Crystal, Symmetry, System, Theory, Remark, Result, observed
TiNiAl6, C2, -, HSE12s, -, density of states within about 0.4 eV of the Fermi level 0.307 states/eV per atom, -
Ag2IrBr6, R-3, -, rVV10, -, volume 26.6 Å³/atom, -
ZnS, "P63mc, No. 186", pressure: 10 GPa, Stillinger-Weber (force field), -, volume 18.4 Å³/atom, "ZnS (16-layer polytype, P63mc) at ambient pressure: volume = 19.78 Å³/atom (diffraction)"
Ti4CoNi3Si4, Pm, -3% uniaxial strain along [010], DFT (PBEsol), -, calculated band gap 0.00 eV, -
Sn4Sc5, "C2/m, No. 12", -, DFT (r2SCAN), -, volume 23.0 Å³/atom, -
Cd3Al3Rh4Ir2, "Pmmm, No. 47", -, DFT (PBEsol), -, lowest optical phonon at the zone centre (negative if imaginary) 87.01 cm⁻¹, -
Al3Cu4, "C2/m, No. 12", -, hybrid DFT (HSE06), -, volume 13.2 Å³/atom, -
Rh5Ta3, "Cmmm, No. 65", -, DFT (PBEsol), -, volume 15.0 Å³/atom, -
TiLa2N2Te2, "I4/mmm, No. 139", -, DFT (LDA), -, calculated band gap 0.00 eV, -
Ru5ZrSi4, "P4/mmm, No. 123", -, r²SCAN+SOC, doubtful: it includes the strain energy of another functional's geometry, formation energy -0.63 eV/atom, -
AlAuV2, "I4/mmm, No. 139", keeping the Ta2AuAl lattice, PET-MAD-S 1.6 (machine-learned potential), -, shear modulus (Hill average) 54.11 GPa; Young's modulus (Hill average) 137.2 GPa; elastic constant C11 143.7 GPa; elastic constant C12 94.25 GPa; elastic constant C13 57.41 GPa; elastic constant C33 180.5 GPa, -
Sb2SeS2, -, "freestanding sheet, biaxial strain ε∥ = +1.5%", PBEsol+D3(BJ), -, hole mass (harmonic mean over directions) 0.739 m_e, -
SnO2, "Pbca, No. 61", -, DFT (r2SCAN), -, density 6.573 g/cm³; mean distance to the nearest neighbour 2.048 Å; lattice constant a 5.491 Å; lattice constant b 9.649 Å; lattice constant c 5.748 Å; mean distance from the Sn site to its 6 nearest neighbours 2.068 Å, "SnO2 (cassiterite, P42/mnm): density = 7 g/cm³ (synthetic)"
Bi2SeTe2, "R3m, No. 160", -, r²SCAN+rVV10, -, formation energy -0.32 eV/atom, "Bi2SeTe2 (R-3m): formation enthalpy = -102 kJ/mol (at 298 K, by electromotive force measurements)"
Sc6Mg2O, "Fm-3m, No. 225", under biaxial strain of -2.4% in the (001) plane, hybrid DFT (HSE06), -, "density of states within about 0.2 eV of the Fermi level 0.703 states/eV per atom; energy relative to the unstrained cell 8.681 meV/atom; mean in-plane stress, positive in tension -2.936 GPa", -
GaSr2Se4, "P21/c, No. 14", -, DFT (r2SCAN), -, electron effective mass 0.55 m_e, -
C2F3N, "P21/c, No. 14", pressure: 1.5 GPa, GW (G₀W₀@r²SCAN), -, calculated smallest direct gap 11.95 eV, -
SmLiSe2, "R-3m, No. 166", -, PET-OMat-S (machine-learned potential), -, shear modulus (Hill average) 22.20 GPa; Young's modulus (Hill average) 56.12 GPa; elastic constant C11 87.01 GPa; elastic constant C12 26.16 GPa; elastic constant C13 19.59 GPa; elastic constant C33 59.46 GPa, -
In7P2As3Sb2, "R3m, No. 160", -, DFT (r2SCAN), -, formation energy -0.31 eV/atom, -
PtCo3Fe3Mn, "P4mm, No. 99", under biaxial strain of -2% in the (001) plane, DFT (PBEsol), not the ground state, calculated band gap 0.00 eV, -
ScSiSe3, R-3, +4.5% biaxial strain in the (0001) plane, HSE06+D3, -, volume 26.5 Å³/atom, -
orthorhombic GeSe, -, "+3% equibiaxial strain in (001), other strain components zero", DFT (LDA), -, calculated smallest direct gap 1.001 eV, "unstrained GeSe (orthorhombic layered, Pnma): smallest direct gap = 1.21 eV (300 K, photoreflectance)"
ZnCd2Mg2Se5, "Imm2, No. 44", -, DFT (PBEsol), without LO-TO splitting, highest zone-center phonon 323 cm-1, -
GaCoRuTa, "F-43m, No. 216", under biaxial strain of +1% in the (111) plane, PET-OMat-S (machine-learned potential), -, volume 14.4 Å³/atom, -